With r²SCAN, we obtain for RhNb (space group P2/m) (P = 9 GPa) a mean atomic volume of 15.1 A^3/atom. Experimentally, RhNb (P4/mmm) at ambient pressure has a volume of 15.38 Å³/atom (diffraction).